Q: What does r2SCANh+SOC give for Ra2ScBiO6 [Fm-3m]?
A: The theoretical band-gap energy is 3.03 eV.

Q: What does HSE06 give for Sc3NbN4 [Cmmm]?
A: The theoretical band-gap energy is 0.00 eV.

Q: What does HSE06 give for Cd2SnGeN4 [I-4, tetragonal] (on the lattice of Zn2SnGeN4)?
A: The theoretical band-gap energy is 1.88 eV.

Task: estimate the HSEsol result for NaRhSe2 [P-3m1].
Answer: theoretical band-gap energy 1.54 eV

Q: What does DD-r2SCANH give for RbAuTeSe2 [C2/c, monoclinic]?
A: The theoretical band-gap energy is 2.03 eV.

Q: What does PBEsol give for CuZnBi [F-43m, cubic] (on the lattice of CuSnBi)?
A: The theoretical band-gap energy is 0.00 eV.

Task: estimate the HSE06 result for Zr3ScIn2Al2 [I4mm, tetragonal].
Answer: theoretical band-gap energy 0.00 eV

Task: estimate the N12 result for Zr2CuAl2 [P4/mbm, tetragonal] (on the lattice of Zr2AuAl2).
Answer: theoretical band-gap energy 0.00 eV

Task: estimate the TASK result for BeCd2Te3 [Cmc2_1, orthorhombic].
Answer: theoretical band-gap energy 2.67 eV

Task: estimate the PBEsol result for BaSn2O3 [C2/c, monoclinic] (+1.5% shear strain between [001] and [010]).
Answer: theoretical band-gap energy 1.10 eV

Q: What does r2SCANh give for InGa3P2Sb2 [P-4m2, tetragonal] (-3% biaxial strain in the (001) plane, other dimensions held)?
A: The theoretical band-gap energy is 1.03 eV.

Q: What does HSE06+D3(BJ) give for Sb2SSe2 [C2/m, monoclinic] (remark: doubtful: the gap is so narrow that the bands may be crossed or inverted)?
A: The theoretical band-gap energy is 0.02 eV.
As measured, Sb2SSe2 (alloy, Pnma) has a band gap of 1.25 eV (nanostructure, optical absorption).

Q: What does DD-RSH-CAM give for TeSeO6 [R-3, rhombohedral]?
A: The theoretical band-gap energy is 3.54 eV.

Task: estimate the optB88-vdW result for Y4AsBiSb2 [Cmmm] (-3.6% biaxial strain in the (001) plane, other dimensions held).
Answer: theoretical band-gap energy 0.00 eV

Task: estimate the rMS-RPBEl result for WRh4 [I4/m, tetragonal] (on the lattice of CrRh4).
Answer: theoretical band-gap energy 0.00 eV

Q: What does HSE06 give for Sc8CuRuRh2 [I4/mmm, tetragonal]?
A: The theoretical band-gap energy is 0.00 eV.